When PbS (halite, Fm-3m) is measured, the electron mass is 0.16 m_e (density-of-states). r²SCAN+rVV10 gives lead sulfide [Cmcm] an electron effective mass m* of 0.24 m_e.

PBEsol gives Mn2NiZnC [P4/mmm] (spins parallel) a net spin moment of 0.81 μ_B/atom.

r2SCAN gives Ni2 Pd3 [C2/c] (no spin) a lattice constant a of 4.637 angstrom, a lattice parameter b of 13.15 angstrom, a cell length c of 4.645 angstrom, a volumetric mass density of 10.96 g/cc and an average nearest-neighbor distance ⟨dNN⟩ of 2.574 angstrom.

PET-OMat-S (machine-learned potential) gives Ag3 Mo5 [Cmm2] a softest optical mode frequency at q = 0 (negative if unstable) of -44.29 cm^-1.

PET-MAD-S 1.6 (machine-learned potential) predicts that In2 S1 Sn1 Te2 [P3m1] has a c44 of 20.71 GPa, a polycrystalline Poisson's ratio ν (Hill average) of 0.280, a longitudinal sound speed in the polycrystalline material of 2.940 km s⁻¹, a speed of sound (shear waves, polycrystal) of 1.626 km s⁻¹ and an elastic Debye temperature θD of 176.3 K.

rev-vdW-DF2 gives Hf1 Pt1 S8 Ti1 Zr1 [P2/m] a ΔEf of -1.29 eV/atom.

HSE03 predicts that Ba1 Mg2 O8 P2 [P-3] (-3% biaxial strain in the (0001) plane, other dimensions held) has a theoretical bandgap energy of 6.64 eV.

r2SCAN gives Au6 Ni5 [Immm] a theoretical bandgap energy of 0.00 eV.

Experimentally, TiC (Fm-3m) at ambient pressure has a volume of 10.13 Å³/atom (diffraction). BLYP gives titanium carbide [P63/mmc] (at 2 GPa) an average volume per atom of 11.0 Å³/atom.

HSE06 gives Ag1 Al1 Pt1 Ru1 [F-43m] (remark: doubtful) an average volume per atom of 15.4 Å³/atom.

r2SCAN gives Al1 Ir2 Ta2 [P4/mbm] a ΔEf of -0.53 eV/atom.

EAM (force field) predicts that Au7 Cu2 [P-31m] has a bulk modulus B of 162 GPa.

In the lab, K2O (Fm-3m) shows a volume of 22.22 Å³/atom (diffraction). PBEsol gives potassium oxide [P42/mnm] an average volume per atom of 25.2 Å³/atom.

AM05 predicts that copper manganite [Fd-3m] (spins up-up-down-down) has a theoretical bandgap energy of 0.00 eV.

When unstrained RuIn3 (P42/mnm) is measured, a = 6.995, c = 7.236 Å (powder X-ray diffraction). HSE06 gives RuIn3 [P42/mnm] (-1.5% biaxial strain in the (110) plane) a lattice constant a of 6.991 angstrom, a cell length c of 7.157 angstrom, a volumetric mass density of 8.463 g/cc, an average nearest-neighbor distance ⟨dNN⟩ of 2.648 angstrom, a shortest In nearest-neighbour distance of 2.620 angstrom and a longest In–neighbour distance in the first coordination sphere of 2.755 angstrom.

r2SCAN gives Au3 Fr1 K2 Sb2 [R-3m] (on the lattice of FrK2Ag3Sb2) an average nearest-neighbor distance ⟨dNN⟩ of 3.100 angstrom and an Au-site bond length averaged over the 2 nearest neighbours of 2.683 angstrom.

r2SCAN gives a 2D form of plutonium trichloride a ΔEf of -2.44 eV/atom.

PBEsol predicts that Hg2SeTe [Pmmn] has a ΔEf of -0.08 eV/atom.

Experiment gives NiSi (Pnma) a volume of 12.10 Å³/atom (diffraction). r2SCAN predicts that NiSi [C2/m] has an average volume per atom of 11.9 Å³/atom.

LDA (VWN) predicts that anti-CdI2-type Ti2O [P-3m1] (+2.25% shear strain between [0001] and [1-100]) has an electronic DOS in a window of about ±0.2 eV centered on the Fermi energy of 0.362 states/eV per atom and an avg. Fermi velocity vF of 3.800 10⁵ m/s.

HSE06 predicts that Mo5 Ta1 W4 [P4/mmm] (remark: doubtful: the k-mesh, or the interpolation on it, may be too coarse) has an electronic DOS in a window of about ±0.2 eV centered on the Fermi energy of 0.432 states/eV per atom.

mBEEF gives NdAuIn3 [I4mm] (remark: doubtful: it includes the strain energy of another functional's geometry) a ΔEf of -0.61 eV/atom.

OFR2 gives MoSi2-type Au2Al an average volume per atom of 16.2 Å³/atom.

HSEsol predicts that Ga1 Pd1 Pt1 Zn1 [P4mm] (on the lattice of PtPdAgGa) has a theoretical bandgap energy of 0.00 eV.